DFT results

orthorhombic antimony sulfobromide (Pnma), +1.5% (001) biaxial strain | PBE+D3(BJ) | unit cell dimension a: 8.303 Å | lattice parameter b: 3.989 Å | lattice constant c: 9.583 Å | density ρ: 4.891 g/cc | mean nearest-neighbour distance: 2.651 Å | shortest Sb–neighbor distance in the first coordination shell: 2.507 Å; vs measured: SbSBr (Pnma): a = 8.26, b = 3.97, c = 9.79 Å (diffraction, on the paper's own axes); unstrained SbSBr (Pnma): density 4.94 g/cm³ (298 K, X-ray)
K2PdBr4 (P4/mmm) | DFT-PBEsol | unit cell dimension a: 7.344 Å | lattice constant c: 4.300 Å | density ρ: 3.611 g/cc | mean nearest-neighbour distance: 2.702 Å; vs measured: a = 7.409, c = 4.309 Å (X-ray diffraction), density 3.559 g/cm³
orthorhombic Ni2Pd3PtFe2 (Pmm2), +0.8% (001) biaxial strain | DFT-PBEsol | unit cell dimension a: 3.747 Å | lattice parameter b: 3.782 Å | lattice constant c: 7.375 Å | density ρ: 11.81 g/cc | mean nearest-neighbour distance: 2.583 Å | shortest Pd–neighbor distance in the first coordination shell: 2.533 Å
WTeSe, sheet | DFT-PBEsol | unit cell dimension a: 3.376 Å | lattice parameter b: 5.824 Å | mean nearest-neighbour distance: 2.584 Å | z_max − z_min of the atomic positions: 3.764 Å | shortest W–neighbor distance in the first coordination shell: 2.523 Å | maximum first-shell bond length around tungsten: 2.709 Å
hexagonal InV2C (P6_3/mmc) | DFT-PBEsol | unit cell dimension a: 2.986 Å | lattice constant c: 13.44 Å | density ρ: 7.316 g/cc | mean nearest-neighbour distance: 2.235 Å | shortest V–neighbor distance in the first coordination shell: 2.018 Å | maximum first-shell bond length around vanadium: 2.018 Å
tetragonal Zn4MgO5 (I-4), -2% (001) biaxial strain | DFT-PBEsol | unit cell dimension a: 7.063 Å | lattice constant c: 4.695 Å | density ρ: 5.187 g/cc | mean nearest-neighbour distance: 1.964 Å | shortest Zn–neighbor distance in the first coordination shell: 1.966 Å | maximum first-shell bond length around zinc: 1.972 Å
trigonal In3Pd2 (P-3m1) | DFT-PBEsol | unit cell dimension a: 4.519 Å | lattice constant c: 5.527 Å | density ρ: 9.466 g/cc | mean nearest-neighbour distance: 2.736 Å; vs measured: a = 4.537, c = 5.508 Å
trigonal Al3Ga5Se8 (P3m1), +1% (0001) biaxial strain | PBE+D3(BJ) | unit cell dimension a: 3.798 Å | lattice constant c: 31.87 Å | density ρ: 4.427 g/cc | mean nearest-neighbour distance: 2.478 Å | shortest Ga–neighbor distance in the first coordination shell: 2.452 Å | maximum first-shell bond length around gallium: 2.496 Å
Pt10Tl2AsP (Pmmm), -1.6% uniaxial strain along [100] | DFT-PBEsol | unit cell dimension a: 3.925 Å | lattice parameter b: 7.141 Å | lattice constant c: 8.052 Å | density ρ: 18.14 g/cc | mean nearest-neighbour distance: 2.546 Å | shortest Pt–neighbor distance in the first coordination shell: 2.415 Å
K2SeBr6 (Fm-3m), at 1 GPa | DFT (r2SCAN) | unit cell dimension a: 10.30 Å | density ρ: 3.866 g/cc | mean nearest-neighbour distance: 2.804 Å | shortest Se–neighbor distance in the first coordination shell: 2.565 Å | maximum first-shell bond length around selenium: 2.565 Å | (V − V0)/V0: -5.110 %; vs measured: K2SeBr6 (K2PtCl6 type (J1_1), Fm-3m) at ambient pressure: a = 10.38 Å
BiSb3Se3Te3, sheet, +3% uniaxial strain in its plane, at right angles to a shortest lattice vector | DFT-PBEsol | unit cell dimension a: 4.115 Å | lattice parameter b: 7.399 Å | mean nearest-neighbour distance: 2.860 Å | z_max − z_min of the atomic positions: 7.258 Å | shortest Se–neighbor distance in the first coordination shell: 2.709 Å | maximum first-shell bond length around selenium: 2.937 Å
LaLuO3 (P3m1), +0.75% uniaxial strain along [11-20] | DFT-PBEsol | unit cell dimension a: 3.717 Å | lattice constant c: 5.854 Å | density ρ: 8.518 g/cc | mean nearest-neighbour distance: 2.252 Å | shortest La–neighbor distance in the first coordination shell: 2.319 Å | maximum first-shell bond length around lanthanum: 2.622 Å
C15 Al2Sc (Fd-3m) | DFT-PBE | unit cell dimension a: 7.587 Å | density ρ: 3.009 g/cc | mean nearest-neighbour distance: 2.837 Å; vs measured: a = 7.58 Å (Cu2Mg type), density 3.017 g/cm³ (X-ray density)
cubic CoDySi3 (Pm-3m) | DFT-PBE | unit cell dimension a: 6.134 Å
monoclinic Ge5SnN8 (Pm), -0.5% (100) biaxial strain | DFT-PBE | unit cell dimension a: 8.208 Å | lattice parameter b: 3.154 Å | lattice constant c: 8.242 Å | density ρ: 5.284 g/cc | mean nearest-neighbour distance: 1.864 Å | shortest Sn–neighbor distance in the first coordination shell: 1.977 Å
orthorhombic PdYKO3 (Imm2) | DFT-PBEsol | unit cell dimension a: 3.405 Å | lattice parameter b: 3.926 Å | lattice constant c: 12.27 Å | density ρ: 5.718 g/cc | mean nearest-neighbour distance: 2.104 Å
brookite titanium dioxide | DFT-PBE | unit cell dimension a: 5.167 Å | lattice parameter b: 9.246 Å | lattice constant c: 5.495 Å | density ρ: 4.041 g/cc | mean nearest-neighbour distance: 1.883 Å | shortest O–neighbor distance in the first coordination shell: 1.861 Å; vs measured: a = 5.145, b = 9.184, c = 5.447 Å (diffraction, on the paper's own axes), density 4.1 g/cm³ (brookite)
Na4HgVO5 (Cmcm) | PBE+U | unit cell dimension a: 9.864 Å | lattice parameter b: 5.805 Å | lattice constant c: 11.09 Å
orthorhombic Sn2ScKO6 (Amm2) | DFT-PBEsol | unit cell dimension a: 8.066 Å | lattice parameter b: 5.643 Å | lattice constant c: 5.862 Å | density ρ: 5.197 g/cc | mean nearest-neighbour distance: 2.093 Å
rhombohedral NbTaC2 (R-3m), ε_[0001] = +1.5%, uniaxial | DFT-PBEsol | unit cell dimension a: 3.130 Å | lattice constant c: 15.64 Å | density ρ: 11.18 g/cc | mean nearest-neighbour distance: 2.223 Å | shortest Nb–neighbor distance in the first coordination shell: 2.239 Å | maximum first-shell bond length around niobium: 2.239 Å
Sr3Co2O5Cl2 (I4/mmm), -1% biaxial strain in the (001) plane | DFT-PBEsol | unit cell dimension a: 3.763 Å | lattice constant c: 24.52 Å | density ρ: 5.085 g/cc | mean nearest-neighbour distance: 2.220 Å | shortest Co–neighbor distance in the first coordination shell: 1.836 Å | maximum first-shell bond length around cobalt: 1.899 Å; vs measured: unstrained Sr3Co2O5Cl2 (I4/mmm): a = 3.891, c = 23.875 Å (diffraction)
cubic Hf2SrBaO6 (Fm-3m), -0.5% (111) biaxial strain | DFT-PBE | unit cell dimension a: 8.354 Å | density ρ: 7.723 g/cc | mean nearest-neighbour distance: 2.260 Å | shortest Hf–neighbor distance in the first coordination shell: 2.089 Å | maximum first-shell bond length around hafnium: 2.089 Å | strain perpendicular to the (111) plane: 0.382 %
hexagonal CoTiSi (P-62m), ε_[1-100] = -3%, uniaxial | DFT-PBE | unit cell dimension a: 5.898 Å | lattice constant c: 3.754 Å | density ρ: 5.837 g/cc | mean nearest-neighbour distance: 2.388 Å | shortest Ti–neighbor distance in the first coordination shell: 2.554 Å | maximum first-shell bond length around titanium: 3.093 Å
hexagonal HgSnS2 (P-6m2) | rev-vdW-DF2 | unit cell dimension a: 4.131 Å | lattice constant c: 16.23 Å | density ρ: 5.306 g/cc | mean nearest-neighbour distance: 2.572 Å
monoclinic Zn3MgO4 (Pm), Pm configuration, 42% heteroatomic pairs | DFT (LDA) | unit cell dimension a: 5.542 Å | lattice parameter b: 3.218 Å | lattice constant c: 10.27 Å | density ρ: 5.157 g/cc | mean nearest-neighbour distance: 1.948 Å
monoclinic Mo2WCr3N6 (Cm), ε_[010] = -3%, uniaxial | DFT-PBEsol | unit cell dimension a: 11.88 Å | lattice parameter b: 2.680 Å | lattice constant c: 7.287 Å | density ρ: 9.678 g/cc | mean nearest-neighbour distance: 2.033 Å | shortest Mo–neighbor distance in the first coordination shell: 2.038 Å
monoclinic Co4RuSi10 (C2/m) | DFT-PBE | unit cell dimension a: 12.23 Å | lattice parameter b: 3.810 Å | lattice constant c: 9.216 Å | density ρ: 5.182 g/cc | mean nearest-neighbour distance: 2.306 Å | β angle of the conventional unit cell: 112.9 degrees
trigonal Nb3VS4Se4 (P-3m1), +1% (0001) biaxial strain | PBE+D3(BJ) | unit cell dimension a: 3.376 Å | lattice constant c: 23.41 Å | density ρ: 5.559 g/cc | mean nearest-neighbour distance: 2.496 Å | shortest Se–neighbor distance in the first coordination shell: 2.489 Å | maximum first-shell bond length around selenium: 2.595 Å
MoWS3Se, nanosheet | DFT (r2SCAN) | unit cell dimension a: 3.219 Å | lattice parameter b: 5.567 Å | mean nearest-neighbour distance: 2.423 Å | z_max − z_min of the atomic positions: 3.263 Å
Ti3MoN2 (Imm2), +1.5% uniaxial strain along [010] | DFT (r2SCAN) | unit cell dimension a: 4.128 Å | lattice parameter b: 4.242 Å | lattice constant c: 8.608 Å | density ρ: 5.895 g/cc | mean nearest-neighbour distance: 2.026 Å | shortest N–neighbor distance in the first coordination shell: 1.979 Å
RbNaCO3 (P3m1), -1% uniaxial strain along [0001] | DFT-PBEsol | unit cell dimension a: 5.563 Å | lattice constant c: 7.029 Å | density ρ: 2.970 g/cc | mean nearest-neighbour distance: 1.752 Å | shortest Na–neighbor distance in the first coordination shell: 2.408 Å | maximum first-shell bond length around sodium: 3.418 Å
calcite calcium carbonate, -0.8% (0001) biaxial strain | DFT (r2SCAN) | unit cell dimension a: 4.981 Å | lattice constant c: 17.15 Å | density ρ: 2.706 g/cc | mean nearest-neighbour distance: 1.504 Å | shortest O–neighbor distance in the first coordination shell: 1.291 Å | maximum first-shell bond length around oxygen: 1.291 Å; vs measured: unstrained CaCO3 (calcite, R-3c): a = 4.98, c = 17.02 Å, density 2.7 g/cm³